- Au₂S (space group Pn3̄m), -1% (001) biaxial strain: GGA-PBEsol volume per atom 24 Å^3/atom; vs measured: unstrained Au2S (Pn-3m): volume 21.09 Å³/atom (diffraction)
- AlInO₃ (space group R3m), -1.2% (0001) biaxial strain: GGA-PBE volume per atom 11 Å^3/atom
- antifluorite Li₂O: GGA-PBEsol volume per atom 8 Å^3/atom; vs measured: volume 8.22 Å³/atom (diffraction)
- CuScAs₂ (space group P4/nmm): GGA-PBEsol volume per atom 16 Å^3/atom
- SnCsP (space group P4/nmm): GGA-PBEsol volume per atom 38 Å^3/atom
- MgGeN₂ (space group R3m), +1.2% (0001) biaxial strain: PET-MAD-S 1.6 (machine-learned potential) volume per atom 12 Å^3/atom
- ZnSe, uniaxially strained by -2.4% along [001]: GGA-PBE volume per atom 24 Å^3/atom; vs measured: unstrained ZnSe (F-43m): volume 22.76 Å³/atom (diffraction)
- wurtzite AlN (space group P63mc), -2% biaxial strain in the (0001) plane: MEAM (force field) volume per atom 10 Å^3/atom; vs measured: unstrained AlN (P63mc): volume 10.43 Å³/atom (diffraction)
- Al₂InP₂As (space group I4̄m2): GFN1-xTB (tight binding) volume per atom 23 Å^3/atom
- tetragonal PtS, at a pressure of 16 GPa: PET-MAD-S 1.6 (machine-learned potential) volume per atom 17 Å^3/atom; vs measured: PtS (P42/mmc) at ambient pressure: volume 18.36 Å³/atom (diffraction)
- rock-salt ZrN (space group Fm-3m): GGA-PBE volume per atom 12 Å^3/atom; vs measured: volume 11.99 Å³/atom (diffraction)
- C15 V₂Zr (space group Fd3̄m): PET-OMat-S (machine-learned potential) volume per atom 17 Å^3/atom; vs measured: volume 17.15 Å³/atom (diffraction)
- rock salt PbSe (space group Fm3̄m), at a pressure of 6 GPa: GGA-PBEsol volume per atom 26 Å^3/atom; vs measured: PbSe (Fm-3m) at ambient pressure: volume 28.67 Å³/atom (298 K, diffraction)
- GaIn₂Sb₃ (space group I4̄m2): PET-OMAD-S (machine-learned potential) volume per atom 33 Å^3/atom
- NbVCB (space group P3m1): GGA-PBE volume per atom 11 Å^3/atom
- beta-AlLi (space group Fd3̄m), -2% (001) biaxial strain: r²SCAN volume per atom 16 Å^3/atom